First-principles data

Calculations on CsK$_{2}$Br$_{3}$ (space group Immm, No. 71) (at a pressure of 2 GPa) with WC yield a calculated smallest direct gap of 4.434 eV. With OFR2, we obtain for ordered Zn$_{0.5}$Cd$_{0.5}$Cl$_{2}$ (space group P222$_{1}$, No. 17) a calculated smallest direct gap of 3.606 eV. Calculations on Ba$_{2}$SnPbO$_{6}$ (space group C2/m, No. 12) (uniaxial [100] strain of -2%) with HSE06 yield a calculated smallest direct gap of 1.535 eV, an energy relative to the unstrained cell of 3.875 meV/atom and a uniaxial stress, positive in tension of -4.230 GPa. Calculations on MgZn2SSe2 (space group I-4m2) (+3% biaxial strain in the (100) plane, other dimensions held) with N12-SX yield a calculated smallest direct gap of 2.822 eV. Calculations on Sr$_{3}$PbSe$_{4}$ (space group P4/mmm, No. 123) ((001) plane strained biaxially by -0.5%) with HSE06 yield a calculated smallest direct gap of 1.741 eV. With HSE06, we obtain for MoSi$_{2}$ (molybdenum disilicide) (space group P6$_{2}$22, No. 180) (lattice parameters set to CrSi$_{2}$ values) a calculated smallest direct gap of 1.273 eV. Calculations on LiTlBr2 (space group Cmcm) with HSE06 yield a calculated smallest direct gap of 4.367 eV and a hole mass (harmonic mean over directions) of 0.706 m_e. Calculations on CdZn4Te5 (space group P3m1) (+2% biaxial strain in the (0001) plane) with DD-RSH-CAM yield a calculated smallest direct gap of 2.166 eV. With HSE06, we obtain for SrBeSbH (space group P3m1) (+3% uniaxial strain along [0001], other dimensions held) a calculated smallest direct gap of 2.774 eV, an energy relative to the unstrained cell of 4.161 meV/atom and a uniaxial stress, positive in tension of 2.317 GPa. Calculations on LaBrClI (space group Pm, No. 6) ([100], [010] shear strain component = +2.25%) with HSE06 yield a calculated smallest direct gap of 3.915 eV, an energy relative to the unstrained cell of 1.021 meV/atom and a shear stress of 0.449 GPa. Calculations on Zn6S3Se2Te (space group P3m1) with PBEsol yield a calculated smallest direct gap of 0.257 eV. With HSE06, we obtain for KBC (space group P6$_{3}$/mmc, No. 194) a calculated smallest direct gap of 1.664 eV. Calculations on RhSbSe (space group P2$_{1}$3, No. 198) with LDA yield a calculated smallest direct gap of 1.023 eV. With LC-ωPBE, we obtain for GaAl$_{6}$P$_{2}$As$_{5}$ (space group R3m, No. 160) (remark: doubtful: the k-mesh, or the interpolation on it, may be too coarse) a calculated smallest direct gap of 10.92 eV. With CAM-B3LYP+SOC, we obtain for Y2Sc2AlN5 (space group R3m) (-1% uniaxial strain along [1-100]) a calculated smallest direct gap of 4.940 eV, an energy relative to the unstrained cell of 1.076 meV/atom and a uniaxial stress, positive in tension of -2.914 GPa. With HSEsol+SOC, we obtain for CuBiOTe (space group P4/nmm) (+0.75% uniaxial strain along [100]) a calculated smallest direct gap of 0.313 eV, an energy relative to the unstrained cell of 0.353 meV/atom and a uniaxial stress, positive in tension of 0.794 GPa. With DD-PBE0+SOC, we obtain for TlF (thallium fluoride) (space group P4/nmm, No. 129) (at a pressure of 1.5 GPa) a calculated smallest direct gap of 3.974 eV. With TPSSh, we obtain for B1 aluminum nitride a calculated smallest direct gap of 6.805 eV. In experiments on AlN (F-43m), the smallest direct gap is 5.93 eV (film, spectroscopic ellipsometry). With Hartree-Fock, we obtain for LaTaN$_{2}$S (space group P4mm, No. 99) a calculated smallest direct gap of 7.788 eV. Calculations on La$_{4}$S$_{2}$TeSeH$_{4}$ (space group C2/m, No. 12) with optB88-vdW yield a calculated smallest direct gap of 2.078 eV. Calculations on Mo2CrS2Se4 (space group P3m1) (-2% biaxial strain in the (0001) plane) with HSE06 (remark: not the ground state; doubtful: the gap is so narrow that the bands may be crossed or inverted) yield a calculated smallest direct gap of 0.102 eV. Calculations on AgCuAl2Te4 (space group I-42m) with LDA yield a calculated smallest direct gap of 0.591 eV. Calculations on AlTaO$_{4}$ (aluminum tantalate) (space group F-43m, No. 216) with GW (G0W0 from HSE06) yield a calculated smallest direct gap of 7.889 eV. With HSE06, we obtain for BiNbO$_{4}$ (bismuth niobate) (space group I4$_{1}$/a, No. 88) a calculated smallest direct gap of 4.253 eV. In experiments on BiNbO4 (P-1), the band gap is 3.36 eV (powder, diffuse reflectance). With GLLB-SC, we obtain for YTlSe$_{2}$ (space group P6$_{3}$/mmc, No. 194) ((0001) plane strained biaxially by -1%) a calculated smallest direct gap of 3.448 eV. Calculations on LiHSe (space group Cc) (-1.6% uniaxial strain along [001]) with HSE06 yield a calculated smallest direct gap of 3.803 eV, an energy relative to the unstrained cell of 0.368 meV/atom and a uniaxial stress, positive in tension of -0.405 GPa. With CAM-B3LYP, we obtain for ordered AlP$_{0.5}$Sb$_{0.5}$ (space group R3m, No. 160) ((10-10) plane strained biaxially by -1.5%) a calculated smallest direct gap of 3.625 eV. With HISS, we obtain for Cs2TlGaSe6 (space group Cm) a calculated smallest direct gap of 1.094 eV and a hole mass (harmonic mean over directions) of 0.792 m_e. Calculations on WSSe (space group P-6m2, No. 187) with r2SCAN+D3(BJ) yield a calculated smallest direct gap of 0.975 eV. Measurements on WSSe (alloy, P63/mmc) find an optical gap of 1.77 eV (1 layer, micro-photoluminescence peak). Calculations on orthorhombic yttrium indium oxide ((001) plane strained biaxially by +3%) with DSH+SOC yield a calculated smallest direct gap of 5.112 eV. With HSE06, we obtain for SrCuAs (space group P6$_{3}$/mmc, No. 194) a calculated smallest direct gap of 0.906 eV. Calculations on TeO$_{2}$ (tellurium dioxide) (space group C2, No. 5) (at a pressure of 3 GPa) with LDA yield a calculated smallest direct gap of 2.555 eV. As measured, TeO2 (alpha-TeO2 (paratellurite), P41212) at ambient pressure has a smallest direct gap of 3.79 eV (powder, diffuse reflectance spectroscopy).